DFT results

ordered ZnS0.5Se0.5 (P3m1, #156), neutral vacancy on the S sublattice (V_{S}) (site 1 of 3), 48 atoms per supercell | r2SCAN+rVV10 | calculated largest energy gap near the Fermi level 1.498 eV | calculated electronic gap between occupied and empty levels 1.498 eV
Ga4AsN3 (P-43m, #215), neutral vacancy on the N sublattice (V_{N}), 32 atoms per supercell | PBEsol | calculated largest energy gap near the Fermi level 1.063 eV | calculated electronic gap between occupied and empty levels 0.000 eV
YGa2N3 (P3m1), neutral Y vacancy, 24-atom cell | r2SCAN | calculated largest energy gap near the Fermi level 1.106 eV | calculated electronic gap between occupied and empty levels 1.106 eV
rock salt NaF (Fm-3m, #225) | PBE | calculated largest energy gap near the Fermi level 6.352 eV | calculated electronic gap between occupied and empty levels 6.352 eV; vs experiment: band gap = 11.6 eV (NaCl structure)
LaN3O6 (R3m, #160) | r2SCAN | calculated largest energy gap near the Fermi level 2.654 eV | calculated electronic gap between occupied and empty levels 2.654 eV
In2Ga4PAs5 (Pmm2, #25), neutral vacancy on the In sublattice (V_{In}) (next to 2 As and 2 P), 24 atoms per supercell | PBEsol | calculated largest energy gap near the Fermi level 0.237 eV | calculated electronic gap between occupied and empty levels 0.000 eV
Sc5InN6 (P2/m, #10), neutral antisite In on the Sc sublattice (In_{Sc}) (site 3 of 3), 24 atoms per supercell | HSEsol | calculated largest energy gap near the Fermi level 1.956 eV | calculated electronic gap between occupied and empty levels 1.956 eV
ordered MgSn0.5Ge0.5O3 (R3, #146) | HSE06@PBE | calculated largest energy gap near the Fermi level 4.887 eV | calculated electronic gap between occupied and empty levels 4.887 eV
9R-ZnS, neutral O interstitial defect (O_{i}), 24 atoms per supercell | HSE06@PBE | calculated largest energy gap near the Fermi level 3.171 eV | calculated electronic gap between occupied and empty levels 3.171 eV; vs experiment: undoped ZnS (cubic, F-43m): band gap = 3.68 eV (298 K)
Ge2Si (P3m1, #156), Sb-for-Si substitution (Sb_{Si}) (site 3 of 4), 1 in every 12 substituted | LDA | calculated largest energy gap near the Fermi level 0.280 eV | calculated electronic gap between occupied and empty levels 0.000 eV
In3GaAl2N6 (P1), O substituting for N (site 2 of 6), 1 in 12 | SCAN | calculated largest energy gap near the Fermi level 1.091 eV | calculated electronic gap between occupied and empty levels 0.000 eV
Zn2InAl3O8 (P1), N substituting for O (site 1 of 8), 1 in 16 | HSE06@PBE | calculated largest energy gap near the Fermi level 1.638 eV | calculated electronic gap between occupied and empty levels 1.278 eV | M_tot per cell 1 μB | largest local spin magnetic moment μ_spin 0.219 μB
Ge2N2O (Cm, #8), Cl-for-O substitution (Cl_{O}), 1 in every 6 substituted | PBEsol | calculated largest energy gap near the Fermi level 2.276 eV | calculated electronic gap between occupied and empty levels 0.000 eV
SnGeSiN4 (Pm, #6), Bi-for-Sn substitution (Bi_{Sn}) (site 1 of 2), 1 in every 4 substituted | r2SCAN (remark: doubtful) | calculated largest energy gap near the Fermi level 0.753 eV
CsTlClI (P4mm, #99), Se-for-Cl substitution (Se_{Cl}), with 12.5% selenium | PBE | calculated largest energy gap near the Fermi level 2.062 eV | calculated electronic gap between occupied and empty levels 0.226 eV
ordered Mg0.5Zn0.5O (P3m1, #156), Mn-for-Zn substitution (Mn_{Zn}) (site 3 of 3), with 11.1% manganese | HSE06 (remark: doubtful) | calculated largest energy gap near the Fermi level 2.204 eV; vs experiment: Mg0.5Zn0.5O (alloy): band gap = 4.5 eV (film)
rutile GeO2, P-for-O substitution (P_{O}), 1-in-16 doping, with -2% equibiaxial strain parallel to (001) | PBEsol | calculated largest energy gap near the Fermi level 0.309 eV | calculated electronic gap between occupied and empty levels 0.309 eV; vs experiment: undoped GeO2 (rutile, P42/mnm): band gap = 4.68 eV
ordered Hf0.5Zr0.5SiO4 (I-4m2, #119), neutral antisite Zr on the Si sublattice (Zr_{Si}) (site 1 of 2), 36 atoms per supercell | HSE06@PBE | calculated largest energy gap near the Fermi level 6.756 eV | calculated electronic gap between occupied and empty levels 6.756 eV
BaAlBO3F2 (P-62c, #190) | optB88-vdW | calculated largest energy gap near the Fermi level 6.571 eV | calculated electronic gap between occupied and empty levels 6.571 eV; vs experiment: optical gap = 7.52 eV (UV absorption edge)
K2GeAs2 (Ibam), neutral As vacancy, 30-atom cell | r2SCANh (remark: doubtful) | calculated largest energy gap near the Fermi level 0.818 eV
Cd2HgS3 (P3m1, #156), neutral vacancy on the S sublattice (V_{S}) (site 4 of 6), 36 atoms per supercell | PBE | calculated largest energy gap near the Fermi level 0.835 eV | calculated electronic gap between occupied and empty levels 0.835 eV
WZ AlAs | r2SCAN | calculated largest energy gap near the Fermi level 2.124 eV | calculated electronic gap between occupied and empty levels 2.124 eV; vs experiment: AlAs (F-43m): band gap = 2.2 eV (0 K)
NaPSe2 (C2/m, #12), neutral antisite P on the Se sublattice (P_{Se}) (4-fold site), 32 atoms per supercell | RPBE | calculated largest energy gap near the Fermi level 0.291 eV | calculated electronic gap between occupied and empty levels 0.291 eV
Ba3S2Se (P-6m2, #187) | HSE06 | calculated largest energy gap near the Fermi level 3.031 eV | calculated electronic gap between occupied and empty levels 3.031 eV